DFT results

tetragonal CoPd3 in No. 139 by PET-OMat-S (machine-learned potential) (remark: without LO-TO splitting) => top zone-centre optical mode 211 1/cm
tetragonal PdPtZr4 in No. 123 by PBEsol (remark: without LO-TO splitting) => top zone-centre optical mode 231 1/cm
tetragonal Ag2BaGaGe in No. 107 by HSE06 (remark: without LO-TO splitting) => top zone-centre optical mode 183 1/cm
rhombohedral O6PbSn2Sr in No. 146, -1.6% uniaxial strain along [0001] by r2SCAN (remark: without LO-TO splitting) => top zone-centre optical mode 612 1/cm
L12 AgPt3, +0.8% uniaxial strain along [001] by LDA (remark: without LO-TO splitting) => top zone-centre optical mode 216 1/cm
orthorhombic GaMn5 in No. 65 by PBEsol (remark: without LO-TO splitting) => top zone-centre optical mode 320 1/cm
tetragonal HfNi3Zn4 in No. 139 by PBEsol (remark: without LO-TO splitting) => top zone-centre optical mode 276 1/cm
rhombohedral CuLuSe2 in No. 166 by PBEsol (remark: without LO-TO splitting) => top zone-centre optical mode 326 1/cm
MoS2 in R-3m by r²SCAN+rVV10 (remark: without LO-TO splitting) => top zone-centre optical mode 401 1/cm; vs lab value: MoS2 (P63/mmc): highest zone-centre phonon 470 cm⁻¹ (300 K, infrared reflectivity)
tetragonal Ba2NSbZn in No. 123 by r2SCAN (remark: without LO-TO splitting) => top zone-centre optical mode 284 1/cm
hexagonal CuLaO2 in No. 194 by PBEsol (remark: without LO-TO splitting) => top zone-centre optical mode 706 1/cm; vs lab value: CuLaO2 (3-layer polytype, R-3m): highest zone-centre phonon 652 cm⁻¹ (powder, Raman)
Ga5As4Sb in R3m by r2SCAN (remark: without LO-TO splitting) => top zone-centre optical mode 271 1/cm
monoclinic AgO2Rb in No. 15 by r²SCAN+D3(BJ) (remark: without LO-TO splitting) => top zone-centre optical mode 598 1/cm
CdSn2Se2Te in P3m1, +3% biaxial strain in the (0001) plane, other dimensions held by r2SCAN (remark: without LO-TO splitting) => top zone-centre optical mode 142 1/cm
LaPtSn3 in I4mm by PBEsol (remark: without LO-TO splitting) => top zone-centre optical mode 201 1/cm
trigonal FeINaO6 in No. 149 by PBEsol (remark: without LO-TO splitting) => top zone-centre optical mode 679 1/cm
ilmenite-type LiNbO3 in R-3 by HSE06 (remark: without LO-TO splitting) => top zone-centre optical mode 810 1/cm; vs lab value: highest zone-centre phonon 738 cm⁻¹ (powder, Raman scattering)
BiAlPAs in Cc by PBEsol (remark: without LO-TO splitting) => top zone-centre optical mode 403 1/cm
GeSiO4 in I41md, +2% uniaxial strain along [110] by PBEsol (remark: without LO-TO splitting) => top zone-centre optical mode 866 1/cm
kesterite Cu2GeNiS4 by r2SCAN (remark: without LO-TO splitting) => top zone-centre optical mode 347 1/cm
cubic Bi3In4Sb in No. 215 by SG4 (remark: without LO-TO splitting) => top zone-centre optical mode 159 1/cm
orthorhombic Ag3CaGa2 in No. 65 by HISS (remark: without LO-TO splitting) => top zone-centre optical mode 218 1/cm
monoclinic Au6Cs2SSe3 in No. 8 by r2SCAN (remark: without LO-TO splitting) => top zone-centre optical mode 326 1/cm
Ta3Ge2Sn in P3m1 by r2SCAN (remark: without LO-TO splitting) => top zone-centre optical mode 234 1/cm